Computed values

[DFT-PBE] hexagonal Ge₃Sn₃N₈ (P-6), +2.4% biaxial strain in the (0001) plane: calculated smallest direct gap = 0.187 eV
[DFT-r2SCAN] orthorhombic InMnO₃ (Pnma) (remark: doubtful: it includes the strain energy of another functional's geometry): formation energy = -1.91 eV/atom
[DFT-PBE] HoCo2Ga2 (Fddd): lattice constant a = 5.093 Å, lattice constant b = 10.00 Å, lattice constant c = 13.05 Å
[revPBE+D3(BJ)] 1T-tin diselenide: volume = 24.7 Å³/atom [measured: volume = 25.73 Å³/atom (diffraction)]
[DFT-PBE] Sn2GeSi (Cm): density of states within about 0.4 eV of the Fermi level = 0.071 states/eV per atom
[DFT-PBEsol] orthorhombic PbBiFeTiO₆ (Imm2), +1% biaxial strain in the (001) plane: volume = 13.2 Å³/atom
[DFT (LDA)] cubic TiNbRh₄ (F-43m), on the lattice of TiNbCo4: calculated band gap = 0.00 eV
[LDA (VWN)] trigonal WTaSe₃Te (P3m1): calculated band gap = 0.00 eV